Calculated properties

We ran PBE+D3 on a sheet of 1T-SnSe2 in P-3m1 (4 layers) and found that its ionization potential is 5.97 eV.
We ran PET-OMat-S (machine-learned potential) on Sb substituting for Mg in MgZnO2 in P4/mmm (1 in 8) and found that its substitution energy is 6.45 eV.
We ran PBE on the (100) surface of HfIrSi2 in Pmn21 (6.1 Å film) and found that its density of states within about 0.2 eV of the Fermi level is 0.508 states/eV per atom.
When a (001)-oriented surface of GaAl2 in C2/m (t_film = 14.1 Å) is calculated with PET-OMAD-S (machine-learned potential), the surface energy is 0.77 J/m².
When CdZn4STe4 in Imm2 is calculated with Stillinger-Weber (force field), the volume is 27.5 Å³ per atom.
When a neutral Al vacancy (site 2 of 2) in InAl2Sb3 in P3m1 (24-atom cell) is calculated with PBEsol, the mean outward shift of the defect site's first shell of neighbours is -0.284 Å and the largest shift of a host atom is 0.385 Å.
When a (110)-oriented surface of zinc blende SnGe (H-terminated 8.8 Å slab) is calculated with PBEsol, the calculated smallest direct gap is 0.611 eV.
When AlN (P63mc) is measured, the ionisation energy is 9.5 eV (air-exposed epitaxial film, unchanged after sputter and anneal, synchrotron ARUPS). When a (110)-oriented surface of 3C-AlN (t_film = 9.2 Å) is calculated with r2SCAN, the ionization potential is 5.83 eV.
We ran r2SCAN on HfSnS4 in P-421m and found that its density of states within about 0.4 eV of the Fermi level is 0.117 states/eV per atom.
When a (11-20)-oriented surface of CaCu2ZrSn2 in R3m (t_film = 6.7 Å) is calculated with PBE, the mean distance to the nearest neighbour is 2.692 Å, the distance between the film's outermost nuclei is 4.936 Å and the shortest distance between two atoms is 2.615 Å.
We ran PBE on a (010)-oriented surface of Sn2Si3CGe4 in Cm (t_film = 3.9 Å) and found that its surface energy is 0.54 J/m².
We ran PBEsol on a neutral V_{I} center (next to 3 Mg) in a sheet of CaMg2I6 (cell size N_atoms = 27) and found that its electron affinity is 3.37 eV.
When a (100)-oriented surface of Cd4HgTe5 in Imm2 (t_film = 9.2 Å) is calculated with PBE, the electron affinity is 3.91 eV.
When a (110)-oriented slab of NaI (~11 Å thick, outermost Na replaced by Li) is calculated with PBEsol+D3(BJ), the calculated band gap is 3.24 eV.
We ran PBEsol on a (111)-oriented slab of NiAg3 (~9 Å thick, outermost Ag replaced by Cu) (remark: doubtful) and found that its density of states within about 0.2 eV of the Fermi level is 0.592 states/eV per atom.
We ran PBE on a (110)-oriented surface of CrAu4 in I4/m (t_film = 9.2 Å) and found that its surface energy is 0.99 J/m².
When the (001) surface of YNbO4 in P2/c (7.9 Å film) is calculated with PBEsol, the ionization potential is 7.21 eV.
We ran PBEsol on Cs2Mg2Br3I3 in P-6m2 and found that its elastic constant C33 is 34.82 GPa, its elastic constant C44 is 0.53 GPa and its Poisson's ratio (Hill average) is 0.366.
We ran PET-OMAD-S (machine-learned potential) on AlGaPAs in Pm and found that its shear modulus (Hill average) is 39.84 GPa, its Young's modulus (Hill average) is 101.1 GPa, its energy of mixing from Al2PAs and Ga2PAs in the Pmn21 structure is 4.216 meV/atom, its Poisson's ratio (Hill average) is 0.269, its Vickers hardness (empirical estimate) is 6.017 GPa and its longitudinal speed of sound in a polycrystal is 5.674 km/s.
When a (001)-oriented surface of tetragonal scheelite BiVO4 in I4_1/a (t_film = 5.8 Å) is calculated with r2SCAN (remark: doubtful: it includes the strain energy of another functional's geometry), the surface energy is 0.38 J/m².
We ran MACE-MPA-0 (machine-learned potential) on a neutral In_{i} center in ScInN2 in P-6m2 (relative to the pure elements, supercell of 32 atoms) and found that its defect formation energy is 5.60 eV.
We ran PBE+D3(BJ) on a sheet of PdAs2 in I4/mmm (1 layer) and found that its mean distance to the nearest neighbour is 2.716 Å, its height between the outermost atoms is 3.663 Å and its lattice constant a is 2.836 Å.
We ran r2SCAN+D3(BJ) on Mg2Ag4SiGeTe8 in C2 (remark: doubtful: it includes the strain energy of another functional's geometry) and found that its energy of formation is -0.30 eV per atom.
We ran PBEsol on a N_{C} center (3-fold site) in SnSi2CGe2 in P1 (1 of 6 replaced) and found that its substitution energy is -1.60 eV.
We ran r2SCAN on a neutral H_{i} center in Sn3GeO8 in Pmmm (relative to the pure elements, supercell of 24 atoms) and found that its defect formation energy is 0.94 eV.
When a (100)-oriented surface of β-Bi2Pd (t_film = 8.4 Å) is calculated with PBEsol, the density of states within about 0.2 eV of the Fermi level is 0.515 states/eV per atom.
When Si substituting for In (site 2 of 2) in ε-InSe in P-6m2 (1 in 16) is calculated with PET-OMat-S+D3(BJ) (machine-learned potential), the substitution energy is 1.17 eV.
We ran r2SCAN on a sheet of In2GaSe3 and found that its ionization potential is 5.94 eV.
In the lab, GeO2 (P42/mnm) shows a volume of 9.26 Å³/atom (diffraction). We ran r2SCAN+rVV10 on GeO2 in C222_1 and found that its volume is 15.6 Å³ per atom.
We ran PBEsol on a (110)-oriented surface of NbP in I4_1md (t_film = 8.2 Å) and found that its mean distance to the nearest neighbour is 2.461 Å, its distance between the film's outermost nuclei is 7.152 Å and its shortest distance between two atoms is 2.380 Å.
As measured, BiSbSe2Te (alloy, R-3m) has a bulk modulus of 46.5 GPa (high-pressure X-ray diffraction). When BiSbSe2Te in R3m is calculated with PBE+D3(BJ), the bulk modulus is 40 GPa.
We ran LDA on a (100)-oriented surface of Li3Cl2I in I4/mmm (t_film = 3.9 Å) and found that its ionization potential is 5.48 eV.